Computed values

crystal & space group & case & theory & remark & result & lab value \\
\hline
WS2 & P63/mmc & +1.2% uniaxial strain along [11-20] & GFN1-xTB (tight binding) & - & hole mass (harmonic mean over directions) 0.624 m_e; energy relative to the unstrained cell 1.437 meV/atom; uniaxial stress, positive in tension 2.213 GPa & WS2 (single-layer 2H, P63/mmc): hole mass = 0.45 m_e (monolayer, doped, 85 K, ARPES) \\
ordered BeCdSe0.5Te1.5 & C2 & - & GGA-PBE & - & hole mass (harmonic mean over directions) 0.245 m_e & - \\
Al5As6In2P & Cm & - & r²SCAN & - & hole mass (harmonic mean over directions) 0.266 m_e & - \\
AlB5N6 & Amm2 & - & LDA & doubtful & hole mass (harmonic mean over directions) 1.159 m_e & - \\
FLi2MnO2 & Cc & +2% biaxial strain in the (001) plane & GGA-PBEsol & doubtful: the gap is so narrow that the bands may be inverted & hole mass (harmonic mean over directions) 1.500 m_e & - \\
KO6ScTi2 & I-42m & at 6 GPa & GGA-PBEsol & - & hole mass (harmonic mean over directions) 1.027 m_e & - \\
AsCaIMg & Pmm2 & - & LDA & doubtful & hole mass (harmonic mean over directions) 1.865 m_e & - \\
CdSnO3 & C2/m & - & GGA-PBE & doubtful & hole mass (harmonic mean over directions) 2.618 m_e & - \\
ordered Sn0.5Ge0.5Sb2Te4 & - & isolated sheet & GGA-PBE & - & hole mass (harmonic mean over directions) 0.412 m_e & - \\
InN7Sc3Y3 & R3m & +3% uniaxial strain along [0001], other dimensions held & GGA-PBE & doubtful & hole mass (harmonic mean over directions) 0.426 m_e & - \\
clinoenstatite (magnesium metasilicate) & - & -0.8% biaxial strain in the (010) plane & r²SCAN & doubtful & hole mass (harmonic mean over directions) 6.133 m_e & - \\
MgZn3S4 & Pm & - & LAK & - & hole mass (harmonic mean over directions) 0.554 m_e & - \\
Sn3GeO4 & P21 & - & LDA & - & hole mass (harmonic mean over directions) 1.911 m_e & - \\
ordered LiAlSi0.5Ge1.5O6 & P1 & - & RPBE & - & hole mass (harmonic mean over directions) 2.443 m_e & - \\
BiCa2O6Ta & Pmm2 & - & r²SCAN & doubtful & hole mass (harmonic mean over directions) 1.198 m_e & - \\
ordered YBiSe1.5Te1.5 & Cm & - & r²SCAN+D3(BJ) & - & hole mass (harmonic mean over directions) 0.650 m_e & - \\
SrPbSn2O6 & Amm2 & - & GGA-PBE & doubtful & hole mass (harmonic mean over directions) 1.191 m_e & - \\
BiSbSe3 & Cc & - & PBE+D4 & doubtful: the gap is so narrow that the bands may be inverted & hole mass (harmonic mean over directions) 0.510 m_e & - \\
orthorhombic GeS & Pnma & -1% uniaxial strain along [001] & rev-vdW-DF2 & doubtful: the k-points may have missed a band edge, or a crossing of bands & hole mass (harmonic mean over directions) 0.469 m_e & unstrained GeS (orthorhombic layered, Pnma): hole mass = 1.59 m_e (along b, 77 K, ARPES) \\
ordered WS1.75Se0.25 & P3m1 & - & GFN1-xTB (tight binding) & - & hole mass (harmonic mean over directions) 0.756 m_e & - \\
ordered MoS0.75Se0.75Te0.5 & Pm & - & PBE+D3(BJ) & - & hole mass (harmonic mean over directions) 0.968 m_e & - \\
Mg2O3Zn & P-3m1 & +3% biaxial strain in the (0001) plane, other dimensions held & revTPSS & doubtful & hole mass (harmonic mean over directions) 1.097 m_e & - \\
bismuth scandate & R3c & -1.5% biaxial strain in the (0001) plane, other dimensions held & LDA+SOC & - & hole mass (harmonic mean over directions) 1.566 m_e & - \\
demicheleite-(I) (bismuth sulfoiodide) & Pnma & - & AM05 & - & hole mass (harmonic mean over directions) 0.947 m_e & - \\